DFT results

According to DFT (r2SCAN), Ruddlesden–Popper Sr₃Ru₂O₇ in No. 139 (-2.4% (001) biaxial strain) has a density of states within about 0.4 eV of the Fermi energy of 0.254 states/eV per atom, a spin polarisation in the vicinity of the Fermi level of -65.63 %, a maximum local spin moment of 1.393 μB, a strain energy per atom of 18.01 meV/atom and a mean in-plane stress (negative in compression) of -8.597 GPa.
At the DFT (r2SCAN) level, rhombohedral Pb₃CdTe₄ in No. 166 (+2.4% (0001) biaxial strain) shows a calculated minimum vertical band gap of 1.026 eV.
At the TASK level, trigonal CsGeSbBr₆ in No. 149 shows a calculated bandgap of 3.7 eV.
At the hybrid DFT (HSE06) level, tetragonal Ti₂MoPd in No. 123 shows an atomic volume of 16 Å3/atom.
According to DFT (PBEsol), rhombohedral Ba₃ZnSe₄ in No. 167 (+1.6% [0001] uniaxial strain) has a lowest photon energy hν with α ≥ 10 μm⁻¹ of 2.854 eV, a reflectance at 589 nm of 23.92 %, a real refractive index (589 nm) of 2.913, an extinction coefficient κ (λ = 589 nm) of 0.061, a real refractive index (193 nm) of 1.542 and an extinction coefficient κ (λ = 193 nm) of 2.127.
According to OFR2, trigonal Nb₄Mo₃Ni₂ in No. 164 (-2.25% [11̄00] uniaxial strain) has a density of states within about 0.2 eV of the Fermi energy of 1.077 states/eV per atom.
At the HSE06+D3 level, C6H6IP in P21/m (at 1 GPa) shows a calculated minimum vertical band gap of 3.766 eV.
At the vdW-DF level, MnFe2Pd2Ni7 in Pmm2 (+1.5% biaxial strain in the (001) plane) shows a magnetization M of 1.2 μB per atom.
At the DFT (r2SCAN) level, trigonal HfNbCGe in No. 164 (+1.2% (112̄0) biaxial strain) shows a lattice parameter a of 3.290 Å, a c of 13.16 Å, a D_calc of 9.690 g/cm^3, an average distance from each atom to its closest neighbor of 2.370 Å, a smallest first-neighbour distance of germanium of 2.771 Å and a first-shell Ge bond distance (max.) of 2.849 Å.
At the HSE12 level, rhombohedral Pb₃SnHgSe₅ in No. 160 shows a calculated bandgap of 0.8 eV.
At the PET-MAD-S 1.6 (machine-learned potential) level, monoclinic Al₅Ga₃P₄As₄ in No. 8 shows a G_Hill of 42.08 GPa, an isotropic Young's modulus in the Voigt–Reuss–Hill (VRH) scheme of 105.5 GPa, a Poisson's ratio (Hill) of 0.254, a Vickers hardness (empirical model) of 6.354 GPa, a longitudinal sound speed in the polycrystalline material of 5.948 km/s and an isotropic aggregate VS of 3.415 km/s.
According to PET-OMat-S (machine-learned potential), PdHgIn4 in P4/mmm (remark: without LO-TO splitting) has a highest-frequency Γ mode without LO–TO splitting of 143 cm⁻¹.
Measurements on unstrained Mn2Ga5 (P4/mbm) find an ordered moment of 1.777 μB (for Mn, neutron diffraction). According to DFT (r2SCAN), Mn2Ga5 in P4/mbm (+3.6% biaxial strain in the (110) plane, other dimensions held) has a density of states within about 0.4 eV of the Fermi energy of 0.457 states/eV per atom, a spin polarisation in the vicinity of the Fermi level of -9.65 % and a maximum local spin moment of 3.491 μB.
At the hybrid DFT (HSE06) level, tetragonal NaClF in No. 139 shows a calculated bandgap of 3.6 eV.
According to BEEF-vdW, hexagonal Zr₆SiAs₂ in No. 189 (keeping the Zr₆SiSb₂ lattice) has a calculated bandgap of 0.0 eV.
At the hybrid DFT (HSE06) level, triclinic La₄Sc₃InO₁₂ in No. 2 (keeping the La₄InGa₃O₁₂ lattice) shows a calculated minimum vertical band gap of 6.263 eV.